Calculated properties

compound, symmetry, theory, electronic permittivity by r2SCAN, experimental value
Lu2 O5 Ti1, #63, r²SCAN, 4.16, -
Bi2 O6 Sr1, #162, r²SCAN, 4.06, -
O6 Pb2 Ti1 Zr1, #99, r²SCAN, 5.78, "PbZr0.5Ti0.5O3 (perovskite, P4mm): electronic permittivity 5.64 (film, spectroscopic ellipsometry)"
Ge4 Se9, #29, r²SCAN, 6.10, -
LiNO2·H2O, P21/c, r²SCAN, 2.18, -
Ag3 Ge3 P6 Sn2, #217, r²SCAN, 20.71, -
Ge8 N32 Si7 Sn1 Zn16, #1, r²SCAN, 5.19, -
B6 Cd1 O18 Sr6 Zr1, #148, r²SCAN, 3.14, -